Computed values

* gadolinium sesquisulfide in Pnma, S-site Se (site 3 of 3), substitution level 1/24: DFT-r2SCAN calculated widest gap near the Fermi level 0.693 eV, calculated gap between filled and empty levels 0.693 eV; vs experiment: undoped Gd2S3 (phase not stated): band gap = 2.55 eV
* ordered Ta0.5Nb0.5MoS4 in Pmm2, Nb-site Bi, substitution level 1/4: vdW-DF-cx (remark: doubtful: it includes the strain energy of another functional's geometry) substitution energy 5.0 eV
* FeIrTi2 in Fm-3m, neutral vacancy on the Ir sublattice, calculated in a cell of 32 atoms: DFT-PBEsol density of states within about 0.4 eV of the Fermi level 0.736 states/eV per atom, spin polarisation near the Fermi level 32.57 %, net spin moment of the cell 3.188 μB, largest spin moment on one atom 1.146 μB
* BaMgO8S2 in R-3, S-site Nb, substitution level 1/8: DFT-PBEsol net spin moment of the cell 1 μB, largest spin moment on one atom 0.174 μB
* AgLa2Rh4Sn3 in C222, Sn-site Sb (8-fold site), substitution level 1/9: rev-vdW-DF2 density of states within about 0.4 eV of the Fermi level 0.610 states/eV per atom
* TiRu3Al2, (010) film, about 13 Å thick ({110} on the underlying cubic axes), with Ga for the outermost Al: DFT-PBEsol mean distance to the nearest neighbour 2.563 Å, height between the outermost atoms 10.58 Å, distance from a replaced site to the nearest atom of the rest of the film 2.600 Å
* AlAu in I4/mcm, (100) surface plane, 13.1-Å-thick slab: DFT-r2SCAN surface energy 0.7 J/m2
* Cd2Pb3S8Sn3 in Pmm2: DFT-HSE06 (remark: doubtful: it includes the strain energy of another functional's geometry) energy of mixing from Pb5Sn3S8 and Cd5Sn3S8 in the Pmm2 structure 9.273 meV/atom
* GaHf2N in R3m, (11-20) surface plane, 4.8-Å-thick slab: DFT-r2SCAN surface energy 2.0 J/m2
* rutile GeO2 in P42/mnm, Se substituting for Ge, 1 in 16: HISS calculated widest gap near the Fermi level 3.943 eV, calculated gap between filled and empty levels 3.943 eV; vs experiment: undoped GeO2 (rutile, P42/mnm): band gap = 4.68 eV (10 K, optical absorption)
* cadmium selenide in P42/mnm: N12 (remark: doubtful: it includes the strain energy of another functional's geometry) energy of formation -0.5 eV/atom; vs experiment: CdSe (P63mc): formation enthalpy = -144.8 kJ/mol
* Cu3Au-type MnPt3, Mn-site Ti, substitution level 1/8: DFT-PBEsol spin polarisation near the Fermi level 33.42 %, net spin moment of the cell 29.33 μB, largest spin moment on one atom 3.782 μB